Simulation summary

1. Cd<sub>2</sub>Sc<sub>3</sub>InO<sub>8</sub> (space group #166), biaxially strained by -3.6% in the (0001) plane: DFT (PBEsol) cell volume per atom 13 Å³/atom
2. SrGa2P2 (space group R-3m): r2SCAN+SOC cell volume per atom 22 Å³/atom
3. GaAl2As3 (space group P3m1), -1% biaxial strain in the (10-10) plane: DFT (PBEsol) cell volume per atom 23 Å³/atom
4. Au<sub>3</sub>As (space group #221): PET-OMAD-S (machine-learned potential) cell volume per atom 28 Å³/atom
5. ordered Ga<sub>1.5</sub>Al<sub>0.5</sub>O<sub>3</sub> (space group #148): DFT (r2SCAN) cell volume per atom 10 Å³/atom
6. ZrTi<sub>2</sub>O<sub>6</sub> (space group #8), at p = 10 GPa: rigid-ion Morse (force field) (remark: doubtful) cell volume per atom 11 Å³/atom
7. MgTiPt<sub>6</sub> (space group #123): SevenNet-0 (machine-learned potential) cell volume per atom 16 Å³/atom
8. epsilon-titanium monoxide, biaxially strained by -0.8% in the (10-10) plane: PET-MAD-S 1.6 (machine-learned potential) cell volume per atom 10 Å³/atom [experimental value: unstrained TiO (Fm-3m): volume 9.11 Å³/atom (diffraction)]